{"formula": "ε-HFeO2", "xc": "DFT (LDA)", "magnetic moment [μ_B/atom]": 0.65}
{"formula": "PbCaBa", "sg": "P4/nmm", "case": "(1 0 0) surface plane, 10.5 Å film", "xc": "N12-SX", "electron affinity (EA) [eV]": 2.15}
{"formula": "BiZrHf", "sg": "I4mm", "case": "(1 1 0) surface plane, 13.2 Å film", "xc": "DFT (r2SCAN)", "work function φ [eV]": 3.80}
{"formula": "Y2InAlN4", "sg": "Pm", "case": "neutral O interstitial, 32-atom cell, from the pure elements", "xc": "r²SCAN+D3(BJ)-ATM", "defect formation energy [eV]": -2.03}
{"formula": "AlCo4Ti5", "sg": "P4/mmm", "case": "(1 1 0) surface plane, 6.1 Å film", "xc": "DFT (r2SCAN)", "remark": "doubtful", "magnetic moment [μ_B/atom]": 0.09}
{"formula": "Ti2ZrHf6", "sg": "P6/mmm", "xc": "DFT-PBEsol", "lowest Γ-point phonon frequency excluding acoustic modes (imaginary reported as negative) [cm⁻¹]": 47.90}
{"formula": "Ta2Mn", "sg": "I4/mmm", "case": "(001) surface, 14.5 Å film", "xc": "DFT-PBEsol", "surface energy σ [J/m^2]": 3.35}
{"formula": "AuLiS2", "sg": "C2/m", "case": "(0 1 0) surface plane, 12.4 Å film", "xc": "PET-OMat-S (machine-learned potential)", "surface energy σ [J/m^2]": 0.88}
{"formula": "GaNiFeMn", "sg": "F-43m", "xc": "PBEsol+DMFT", "highest long-lived on-site d-electron moment in the paramagnetic (PM) phase [μB]": 3.160, "maximum short-time (τ = 0) d-shell moment [μB]": 3.406}
{"formula": "MnSbTe", "sg": "P21/c", "case": "(0 0 1) surface plane, 11.8 Å film", "xc": "DFT (r2SCAN)", "calculated band gap Eg [eV]": 0.00}
{"formula": "TiNb2Si6", "sg": "C222", "xc": "DFT (r2SCAN)", "length of lattice vector a [Å]": 4.758, "b [Å]": 8.271, "unit cell dimension c [Å]": 6.574, "theoretical density [g/cc]": 5.164, "mean nearest-neighbor separation [Å]": 2.564, "closest atom–atom distance [Å]": 2.545}
{"formula": "Ni2Mo3W3", "sg": "P4mm", "case": "neutral nickel vacancy (next to 8 Mo and 4 W), 32-atom cell", "xc": "DFT-PBEsol", "density of states N(E) averaged over approximately EF ± 0.4 eV [states/eV per atom]": 0.873}
{"formula": "Zn8Ca3Sr", "sg": "P3m1", "case": "neutral zinc vacancy (site 1 of 4), 36-atom cell", "xc": "AM05", "density of states N(E) averaged over approximately EF ± 0.4 eV [states/eV per atom]": 0.511}
{"formula": "Pd4Se3S5", "sg": "P3m1", "xc": "rev-vdW-DF2", "remark": "doubtful: it includes the strain energy of another functional's geometry", "PdSe2–PdS2 mixing energy (P-3m1 endmembers as reference) [meV atom⁻¹]": 5.288}
{"formula": "ZrHfSe2Te2", "sg": "Pm", "case": "ultrathin sheet, 4 layers", "xc": "rVV10", "density of states N(E) averaged over approximately EF ± 0.2 eV [states/eV per atom]": 0.178}
{"formula": "In3Te", "sg": "Pnma", "case": "(0 0 1) surface plane, 12.9 Å film", "xc": "DFT (r2SCAN)", "remark": "doubtful", "density of states N(E) averaged over approximately EF ± 0.2 eV [states/eV per atom]": 0.377}
{"formula": "Ta4NbTe4", "sg": "I4/m", "xc": "DFT-PBEsol", "Debye temperature derived from elastic moduli [K]": 226.3}
{"formula": "AlGaN2", "sg": "P3m1", "case": "(11-20) surface, 6.3 Å film", "xc": "DFT (LDA)", "remark": "doubtful: it includes the strain energy of another functional's geometry", "surface energy σ [J/m^2]": 2.31}
{"formula": "GaInS2", "sg": "Cm", "case": "ultrathin sheet, 1 layer", "xc": "PET-OMat-S+D3(BJ) (machine-learned potential)", "enthalpy of formation [eV/atom]": -0.50}
{"formula": "LaH2I", "sg": "P-3m1", "case": "sheet, 2 layers", "xc": "HSE06+D3", "z_max − z_min of the atomic positions [Å]": 19.39, "mean interlayer spacing ⟨d⟩ [Å]": 11.52}
{"formula": "Ir4Ti4Zr5", "sg": "I4/m", "xc": "PET-OMat-S (machine-learned potential)", "second-order elastic constant C44 [GPa]": 48.68, "Poisson's ratio νH in the Hill approximation": 0.391, "longitudinal acoustic velocity (polycrystalline average) [km s⁻¹]": 4.444, "transverse elastic wave velocity in the polycrystal [km s⁻¹]": 1.882, "Debye temperature derived from elastic moduli [K]": 237.9}
{"formula": "HfFr4Te4", "sg": "I-42m", "xc": "DFT-PBEsol", "remark": "without LO-TO splitting", "highest phonon wavenumber at q = 0 (without LO–TO splitting) [cm⁻¹]": 189}
{"formula": "ZrCa2O4", "sg": "Pbam", "case": "(0 1 0) surface plane, 14.7 Å film", "xc": "hybrid DFT (HSE06)", "ionisation energy [eV]": 5.80}
{"formula": "ZnCuRh2Sc4", "sg": "R-3m", "case": "(10-10) surface plane, 3.9 Å film", "xc": "DFT (r2SCAN)", "work function φ [eV]": 3.15}
{"formula": "TlSe-type GaInSe2", "case": "(1 0 0) surface plane, 8.1 Å film", "xc": "DFT-PBEsol", "work function φ [eV]": 5.04}
{"formula": "B2 IrAl", "sg": "Pm-3m", "case": "Sb substituting for Al, 1 in 16", "xc": "DFT (r2SCAN)", "density of states N(E) averaged over approximately EF ± 0.4 eV [states/eV per atom]": 0.525}
{"formula": "Rb2HOBr", "sg": "P21/m", "case": "(0 1 0) surface plane, 6.6 Å film", "xc": "r²SCAN+rVV10", "surface energy σ [J/m^2]": 0.32}
{"formula": "LuHOSe", "sg": "P21/m", "case": "(010) surface, 7.8 Å film", "xc": "hybrid DFT (HSE06)", "surface energy σ [J/m^2]": 0.62}
{"formula": "wurtzite BP", "measured": "BP (F-43m): band gap 2.2 eV (powder, optical spectroscopy)", "xc": "SOGGA", "calculated widest DOS gap near the Fermi level EF [eV]": 0.675, "calculated occupied-unoccupied gap [eV]": 0.675}
{"formula": "Zn6TiZr5", "sg": "Cmmm", "case": "(0 1 0) surface plane, 6.9 Å film", "xc": "DFT-PBEsol", "surface energy σ [J/m^2]": 1.87}
{"formula": "CoO", "sg": "P63mc", "case": "(10-10) surface plane, 9.3 Å film", "measured": "CoO (Fm-3m): work function 4.6 eV (photoemission spectroscopy)", "xc": "DFT (r2SCAN)", "remark": "not the ground state; doubtful", "work function φ [eV]": 5.78}
{"formula": "GaIn3N2As2", "sg": "Cmm2", "case": "neutral nitrogen vacancy, 32-atom cell", "xc": "DFT (r2SCAN)", "average outward movement of the atoms coordinating the defect site [Å]": 0.197, "displacement d_max of the most displaced host atom [Å]": 0.890}